[r2SCAN] N₆NbTi₂W₃ [P3m1, trigonal]: density = 11.31 g cm⁻³, average nearest-neighbor distance ⟨dNN⟩ = 2.165 Å, a = 2.871 Å, c lattice constant = 16.94 Å
[rigid-ion Morse (force field)] BaO₆SrZr₂ [Amm2, orthorhombic] (remark: doubtful; without LO-TO splitting): highest optical phonon frequency at Γ = 871 cm-1
[PBEsol+U] LaLiO₄V [P4/nmm, tetragonal], FM (remark: doubtful: it relaxed to a cell whose proportions differ from the given one's by over 8%): maximum spin magnetic moment on a single atom = 0.713 μ_B
[PBEsol] CaGaPt [Pnma, orthorhombic], -2% strain applied along the [100] axis: calculated energy band gap = 0.00 eV
[PBE] LiO₆SbZr₂ [P4/mmm, tetragonal]: formation energy per atom = -2.32 eV/atom
[PBE+U] Al₈EuIr₄ [I4/mmm, tetragonal]: net magnetic moment μ = 0.54 μB/atom
[PBEsol] Al3As2Sb [P3m1], on the lattice of Al3P2Sb: bulk modulus = 87 GPa
[PBEsol] AlN₄Sc₃ [R3̄m, rhombohedral] (remark: doubtful: the gap is so narrow that the bands may be crossed or inverted): calculated minimum direct energy gap = 1.013 eV
[r²SCAN+D3(BJ)] Mo4S3Se4Te [Cm], +1.6% uniaxial strain along [010], other dimensions held: hole eff. mass (directional harmonic avg.) = 0.941 m0, total energy per atom referenced to zero strain = 2.770 meV per atom, uniaxial stress (+ tensile, − compressive) = 2.901 GPa
[r2SCAN] NbTe₄W, atomically thin sheet, strained +1% along both in-plane axes (remark: doubtful: the average over energy may be far from the value at the Fermi level itself, and can even change the other way): DOS near EF (about ±0.2 eV) = 0.584 states/eV per atom
[HSE06@PBE] lead indium niobate (Pb₂InNbO₆) [Amm2, orthorhombic]: calculated energy band gap = 3.92 eV
[PET-OMAD-S (machine-learned potential)] dolomite (C₂CaMgO₆): mean atomic volume = 10.6 Å3/atom; vs observed: volume 10.72 Å³/atom (diffraction)